Simulation summary

r2SCAN run on Tm2SeS2 in P1 finished: volume = 26.1 A^3/atom
r²SCAN+U run on KCdCrF5 in Pmmm finished: volume = 18.6 A^3/atom
r2SCAN run on OsSbTe in P21/c finished: volume = 22.5 A^3/atom
r2SCAN run on CsKYTaO5 in P4/n finished: volume = 17.1 A^3/atom
PBE run on Ta4WGe3B in Cmcm finished: volume = 15.3 A^3/atom
r2SCAN run on BaSrOI2 in Ima2 finished: volume = 34.4 A^3/atom
HSE06+D3 run on Cu2PdI4 in I4/m finished: volume = 28.2 A^3/atom
r2SCAN run on SrMg2Pt3 in P6/mmm finished: volume = 19.4 A^3/atom
PBE run on rhenium trioxide in P-31c finished: volume = 12.1 A^3/atom [experimental value: ReO3 (Pm-3m): volume = 13.02 Å³/atom (diffraction)]
r2SCAN run on RbY2Cl7 in C2/m, no spin finished: volume = 28.5 A^3/atom
r2SCAN run on Sr2Ir3Pt3B4 in P6/mmm finished: volume = 14.2 A^3/atom
r2SCAN run on CsSiCl3 in R3m finished: volume = 33.0 A^3/atom
r2SCAN run on Sc3NiAlSi4 in Cmmm finished: volume = 16.8 A^3/atom
r²SCAN+U run on Fe5SiO8 in R3m finished: volume = 10.4 A^3/atom
PBE run on LaTa5B4C2 in Pmmm, non-spin-polarized finished: volume = 12.6 A^3/atom
r2SCAN run on CsNaTe in P63/mmc finished: volume = 42.5 A^3/atom